## hexagonal AuCuGa2O4 in No. 187, at a pressure of 4 GPa
r2SCAN results
remark: without LO-TO splitting
highest zone-center phonon: 764 cm-1

## ZrSnO4 in P21/c
r2SCAN results
remark: without LO-TO splitting
highest zone-center phonon: 764 cm-1

## cubic ZrAgGa in No. 216
PET-OMat-S (machine-learned potential) results
remark: without LO-TO splitting
highest zone-center phonon: 199 cm-1

## orthorhombic Ca2Sn3 in No. 71
HSE06 results
remark: without LO-TO splitting
highest zone-center phonon: 190 cm-1

## Al4CO4 in Cmc21, +2.25% uniaxial strain along [001]
r2SCAN results
remark: without LO-TO splitting
highest zone-center phonon: 912 cm-1

## rhombohedral CaMgSe2 in No. 166
PET-OMAD-S (machine-learned potential) results
remark: without LO-TO splitting
highest zone-center phonon: 285 cm-1

## rhombohedral RbBrF6 in No. 166, +3% (10-10) biaxial strain, out-of-plane dimension fixed
HSE06 results
remark: without LO-TO splitting
highest zone-center phonon: 591 cm-1
measured: unstrained RbBrF6 (R-3): highest zone-centre phonon 564 cm⁻¹ (powder, Raman spectroscopy at room temperature)

## orthorhombic Ca2ZnO3 in No. 71
rigid-ion Morse (force field) results
remark: without LO-TO splitting
highest zone-center phonon: 761 cm-1